First-principles data

DFT (PBEsol) gives trigonal Al4 In2 N5 P1 (space group P3m1, no. 156) a density of states within about 0.4 eV of the Fermi level of 0.054 states/eV per atom.
DFT (r2SCAN) gives orthorhombic O1 Si1 Sr3 (space group Imma, no. 74) ((100)-plane biaxial strain: +0.5%) a volume of 25.9 Å³/atom. Experimentally, unstrained O1 Si1 Sr3 (Pnma) has a volume of 25.54 Å³/atom (diffraction).
hybrid DFT (HSE06) predicts that monoclinic Mo1 O8 V2 (space group C2/m, no. 12) (pressure: 6 GPa) has a volume of 11.9 Å³/atom. Experimentally, Mo1 O8 V2 (Cmm2) at ambient pressure has a volume of 13.18 Å³/atom (diffraction).
DFT (PBEsol) gives SnPbMg2Se2Te2 (space group P3m1) (-1% biaxial strain in the (0001) plane) an onset of strong absorption (10 per μm) of 1.984 eV, a reflectance at 589 nm of 39.10 %, a refractive index at 589 nm of 4.217, an extinction coefficient at 589 nm of 0.694, a refractive index at 193 nm of 1.363 and an extinction coefficient at 193 nm of 1.985.
r2SCAN-L predicts that rhombohedral Cu1 Pd1 (space group R-3m, no. 166) (pressure: 9 GPa) has a reflectance at 589 nm of 66.08 %, a refractive index at 589 nm of 2.137, an extinction coefficient at 589 nm of 3.919, a refractive index at 193 nm of 1.106 and an extinction coefficient at 193 nm of 1.646.
DFT (PBEsol) predicts that tetragonal Co1 Cu6 Pt1 (space group P4/mmm, no. 123) ((001)-plane biaxial strain: +0.8%) has a density of states within about 0.2 eV of the Fermi level of 0.786 states/eV per atom, a spin polarisation near the Fermi level of -57.24 %, a largest spin moment on one atom of 1.417 μB, an energy relative to the unstrained cell of 0.512 meV/atom and a mean in-plane stress, positive in tension of 0.974 GPa.
DFT (PBEsol) gives cubic N1 Nb1 Ti3 (space group Pm-3m, no. 221) a volume of 14.1 Å³/atom.
DFT (PBEsol) gives orthorhombic Al2 O5 Si1 (space group Cmcm, no. 63) (constrained to the Al2TiO5 lattice) a mean electron effective mass of 0.37 m_e.
DFT (LDA) predicts that trigonal Al1 Cu1 In2 O5 (space group P3m1, no. 156) (remark: doubtful: it includes the strain energy of another functional's geometry) has a formation energy of -1.79 eV/atom.
PBEsol+DMFT predicts that tetragonal Co1 Ni1 P1 (space group P4/nmm, no. 129) ((100)-plane biaxial strain: -3%) has a largest lasting moment of a d shell in the paramagnet of 0.084 μB, a largest instantaneous moment of a d shell of 1.372 μB and a mass enhancement of the quasiparticles of 1.294.
vdW-DF3-opt1 gives hexagonal Al3 Ni1 Y3 Zn2 (space group P-62m, no. 189) ([0001] axis strained uniaxially by +1%) a density of states within about 0.2 eV of the Fermi level of 0.725 states/eV per atom, an energy relative to the unstrained cell of 0.208 meV/atom and a uniaxial stress, positive in tension of 0.211 GPa.
DFT (PBEsol) predicts that monoclinic Al5 Re2 Ta1 Ti1 (space group Cm, no. 8) has a formation energy of -0.24 eV/atom.
MACE-MPA-0 (machine-learned potential) predicts that Fe2AgMg3 (space group P4/mmm) has a lowest optical phonon at the zone centre (negative if imaginary) of 68.20 cm⁻¹.
DFT (r2SCAN) gives tetragonal As1 La1 Pd6 (space group P4/mmm, no. 123) a theoretical band gap of 0.00 eV.
DFT (LDA) gives Hf5Mn4Fe (space group P4/mmm) (remark: doubtful; without LO-TO splitting) a highest zone-center phonon frequency of 243 cm-1.
MACE-MPA-0 (machine-learned potential) predicts that monoclinic Au1 In1 Ni4 (space group C2/m, no. 12) (remark: without LO-TO splitting) has a highest zone-center phonon frequency of 209 cm-1.
AM05 predicts that delafossite CuGaO2 (space group R-3m) (remark: doubtful) has a hole mass (harmonic mean over directions) of 1.066 m_e.
EV93 gives monoclinic Hg1 Pb5 Se6 (space group C2/m, no. 12) a theoretical smallest direct gap of 1.125 eV.
DFT (PBEsol) gives tetragonal Eu1 F1 Sb1 Zn1 (space group P4/nmm, no. 129) a formation energy of -1.73 eV/atom.
hybrid DFT (HSE06) predicts that monoclinic indium disilicate (space group C2/m, no. 12) ([001] axis strained uniaxially by -1.6%) has a volume of 11.9 Å³/atom. Experimentally, unstrained In2Si2O7 (C2/m) has a volume of 11.89 Å³/atom (300 K, diffraction).
DFT (r2SCAN) predicts that tetragonal bismuth phosphate (space group I4_1/amd, no. 141) has a formation energy of -2.11 eV/atom. In experiments on BiPO4 (monoclinic, P21/c), the formation enthalpy is -1173 kJ/mol, or -2.026 eV/atom.
DD-RSH-CAM gives triclinic C18H10Cl2O2Se2 (space group P-1, no. 2) (pressure: 1 GPa) a theoretical smallest direct gap of 2.567 eV.
TM predicts that anti-La2O3-type magnesium nitride ((11-20)-plane biaxial strain: +1.5%) has a volume of 11.6 Å³/atom.
DFT (PBEsol) gives orthorhombic Co1 Ni3 Si4 (space group Pmc2_1, no. 26) ((001) in-plane biaxial strain of -4.5%, no out-of-plane cell relaxation) a density of states within about 0.4 eV of the Fermi level of 0.260 states/eV per atom, an energy relative to the unstrained cell of 70.12 meV/atom and a mean in-plane stress, positive in tension of -23.77 GPa.
DFT (PBEsol) gives orthorhombic C4 Ge2 Hf3 Sn3 (space group Pmm2, no. 25) a density of states within about 0.4 eV of the Fermi level of 0.288 states/eV per atom.
HSE06+D3 gives orthorhombic Br3 F1 (space group Cmc2_1, no. 36) a mean electron effective mass of 0.95 m_e.
rVV10 predicts that triclinic Cl10 H6 Pb4 Si4 (space group P-1, no. 2) (pressure: 1.5 GPa) (remark: doubtful) has a hole mass (harmonic mean over directions) of 3.330 m_e.
hybrid DFT (HSE06) gives tetragonal Fe3 Ga4 Ru1 (space group P4/mmm, no. 123) (remark: doubtful: it relaxed to a cell whose proportions differ from the given one's by over 8%) a volume of 13.8 Å³/atom.
DFT (r2SCAN) predicts that orthorhombic Co1 Fe4 Mn2 Ni5 (space group Pmm2, no. 25) (remark: doubtful: it includes the strain energy of another functional's geometry) has a formation energy of -0.01 eV/atom.
hybrid DFT (HSE06) predicts that tetragonal Al1 Cu5 Mn1 (space group P4/mmm, no. 123) (remark: not the ground state) has a formation energy of 0.07 eV/atom.
hybrid DFT (HSE06) gives rhombohedral Bi1 I6 In1 Na2 (space group R3, no. 146) ((0001)-plane biaxial strain: +1%) a theoretical band gap of 2.30 eV.
hybrid DFT (HSE06) predicts that Ti3CoS6 (space group R-3) has a theoretical band gap of 0.00 eV. Experimentally, Co0.3333TiS2 (alloy) has a band gap of 0 eV (a metal, no gap).